Formula; Space group; System; Theory; Remark; Result; expt.
wurtzite GaP; P63mc; under 1 GPa pressure; PBEsol+D4; -; volume per atom 19.5 Å^3/atom; GaP (F-43m) at ambient pressure: volume = 20.24 Å³/atom (diffraction)
Sn2Cd3SSe4; R3m; -; PET-OMat-S (machine-learned potential); -; formation enthalpy -0.46 eV per atom; -
rhombohedral ZnNaSeH; R-3m; -0.75% isotropic strain within the (11-20) plane; M06-SX; -; theoretical electronic band gap 3.67 eV; -
orthorhombic Nb3B4; Immm; -2.4% biaxial (100) strain at constant perpendicular cell length; MACE-MPA-0 (machine-learned potential); -; lowest ω_opt(Γ) (< 0 if imaginary) 204.2 cm-1; -
cubic PtRu3; Pm-3m; cell parameters taken from Fe3Pt; r2SCAN; -; "near-Fermi-level density of states (DOS, window half-width ≈ 0.2 eV) 0.883 states/eV per atom; Fermi-surface average of v_F 6.840 10⁵ m/s"; -
trigonal Pt2Sc3; P-3m1; -; rSCAN; -; formation enthalpy -1.17 eV per atom; -
monoclinic CuRhTi; C2/c; +4.5% biaxial (010) strain at constant perpendicular cell length; r2SCAN; without LO-TO splitting; ω_max(Γ) 236 cm-1; -
tetragonal Al2CuIr; P4/mmm; -; HSE06; -; "near-Fermi-level density of states (DOS, window half-width ≈ 0.2 eV) 0.182 states/eV per atom; Fermi-surface average of v_F 9.478 10⁵ m/s"; -